First-principles data

When RuTiO4 (P21/c) is calculated with r²SCAN, the calculated VBM–CBM gap is 0.3 eV.
When NiMnSc6 (Aea2) is calculated with r²SCAN, the calculated VBM–CBM gap is 0.0 eV.
When hollandite Ru4KO8 is calculated with r²SCAN, the calculated VBM–CBM gap is 0.0 eV.
We ran r²SCAN on TcMg6O8 (Fm-3m) and found that its calculated VBM–CBM gap is 2.1 eV.
We ran HSE on TlCd5O7H6F5 (P1) and found that its calculated VBM–CBM gap is 2.9 eV.
When VLa2Te5 (P-1) is calculated with r2SCAN+rVV10, the calculated VBM–CBM gap is 0.0 eV.
We ran HSE on Pd2AgNa3Te4 (Pmn21) and found that its calculated VBM–CBM gap is 1.1 eV.
When Sn3GaAs5 (P21) is calculated with r2SCAN+rVV10, the calculated VBM–CBM gap is 0.0 eV.
When AgCu2SbS4 (I-42m) is calculated with HSE, the calculated VBM–CBM gap is 0.7 eV.
We ran HSE on SnMgN2 (R-3m) and found that its calculated VBM–CBM gap is 3.1 eV. Measurements on SnMgN2 (alloy, Fm-3m) find a band gap of 2.3 eV.
When Mo2Sb3P2 (P1) is calculated with r2SCAN+rVV10, the calculated VBM–CBM gap is 0.0 eV.
When hexagonal antiperovskite Ba3SbN (P63/mmc) is calculated with HSE, the calculated VBM–CBM gap is 1.5 eV.
We ran r2SCAN+rVV10 on CrAlScFeTe6 (P21/m) and found that its calculated VBM–CBM gap is 0.5 eV.
When Mg2SnGeP4 (Pc) is calculated with HSE, the calculated VBM–CBM gap is 2.1 eV.
When β-cristobalite SiO2 (Fd-3m) is calculated with HSE, the calculated VBM–CBM gap is 7.2 eV. In experiments on SiO2 (amorphous, fused silica), the band gap is 9.0 eV (298 K).
When PrH3 (C2/m) is calculated with r²SCAN (remark: 4f levels left out), the calculated VBM–CBM gap is 1.5 eV.
When WMnSrO6 (P2/c) is calculated with r2SCAN+U, the calculated VBM–CBM gap is 2.7 eV.
When Ga4Bi3As (P-43m) is calculated with r2SCAN+rVV10, the calculated VBM–CBM gap is 0.0 eV.
When Rb3K(BF4)4 (Pm) is calculated with HSE, the calculated VBM–CBM gap is 10.4 eV.
When Ti2GeWN6 (R-3m) is calculated with r²SCAN, the calculated VBM–CBM gap is 0.5 eV.
When ScCaCF (P4/mmm) is calculated with r²SCAN, the calculated VBM–CBM gap is 0.0 eV.
When WTiInN2 (Cmcm) is calculated with r²SCAN, the calculated VBM–CBM gap is 0.0 eV.
When Nb2SrO5 (P2/m) is calculated with r²SCAN, the calculated VBM–CBM gap is 0.0 eV.
We ran HSE on FeSr2LiN2 (P42/mnm) and found that its calculated VBM–CBM gap is 1.3 eV.
We ran r2SCAN+rVV10 on Mo2WO7 (P4/mbm) and found that its calculated VBM–CBM gap is 0.0 eV.
When MgZrIrAl (F-43m) is calculated with HSE, the calculated VBM–CBM gap is 1.4 eV.
When CrAuS2 (P63/mmc) is calculated with HSE, the calculated VBM–CBM gap is 1.9 eV.
We ran GGA-PBEsol on NaSr4LaTi4V2N12 (P4mm) and found that its calculated VBM–CBM gap is 0.0 eV.
When AlNi2O4 (P4332) is calculated with r²SCAN, the calculated VBM–CBM gap is 0.1 eV.
When SbO5P (C2/c) is calculated with HSE, the calculated VBM–CBM gap is 4.9 eV.
When In2Ge3Sb2 (Pm) is calculated with HSE06+D3, the calculated VBM–CBM gap is 0.1 eV.
When CdCu2GeTeSe3 (Cm) is calculated with HSE, the calculated VBM–CBM gap is 0.8 eV.